First-principles data

TbAu2TlAs2 (P-3m1) / r2SCAN meta-GGA (remark: 4f levels left out) / calculated band-gap energy: 0.00 eV
BaLaCuTe3 (Pnma) / DD-RSH-CAM with spin-orbit coupling / calculated band-gap energy: 1.35 eV
ordered Hg0.5Zn0.5S (R3m) / HSE06 hybrid DFT / calculated band-gap energy: 1.39 eV
ScPt2Si (Cmcm) / optB86b-vdW / calculated band-gap energy: 0.00 eV
SnSi2O6 (C2/c) / HSE06 hybrid DFT / calculated band-gap energy: 5.26 eV
BiGa2S4 (P4/nnc) / HSEsol / calculated band-gap energy: 3.23 eV
GaSiO3 (C2/c) / HSE06 hybrid DFT / calculated band-gap energy: 5.44 eV
Ba2Ti3O8 (P4bm) / HSE06 hybrid DFT / calculated band-gap energy: 5.47 eV
AgAl2AsSe2 (I-4m2) / r²SCAN+rVV10 / calculated band-gap energy: 1.40 eV
Tl2CdGeS4 (I-42m) / HSE06 hybrid DFT / calculated band-gap energy: 1.62 eV
Sr2FeAlO6 (Fm-3m) / r²SCAN+U / calculated band-gap energy: 0.00 eV
TbHTe (P-6m2) / r2SCAN meta-GGA (remark: 4f levels left out) / calculated band-gap energy: 1.94 eV
Na2Mg2(SO4)3 (C2/c) / r2SCAN meta-GGA / calculated band-gap energy: 6.28 eV
Pb2CdI6 (P-31m) / HSE06+D3 / calculated band-gap energy: 2.91 eV
Mo2TeSe3 (P3m1) / G0W0 with spin-orbit coupling / calculated band-gap energy: 1.03 eV; vs lab value: Mo2TeSe3 (alloy, P63/mmc): optical gap = 1.42 eV (1 layer, photoluminescence peak)
Sc2GeO5 (C2/c) / r2SCAN meta-GGA / calculated band-gap energy: 4.94 eV
Sc3Ir2 (P-3m1) / r2SCAN meta-GGA / calculated band-gap energy: 0.00 eV
SmInS3 (Pmc21) / DD-r²SCANH (remark: 4f levels left out) / calculated band-gap energy: 2.54 eV
Li4OsH6 (R-3c) / HSE06 hybrid DFT / calculated band-gap energy: 4.00 eV
Ba3TaNb4O15 (P4/mbm) / HSE06 hybrid DFT / calculated band-gap energy: 0.00 eV
CaNb2O4 (Pbcm) / PBE0 / calculated band-gap energy: 2.83 eV
Rb2ZnSnTe4 (I-42m) / HSE06 hybrid DFT / calculated band-gap energy: 1.44 eV
Ca2SiS4 (Pnma) / HSE06 hybrid DFT / calculated band-gap energy: 4.26 eV
LaTa3O9 (Pnma) / HSE06 hybrid DFT / calculated band-gap energy: 4.35 eV; vs lab value: LaTa3O9 (perovskite): band gap = 3.87 eV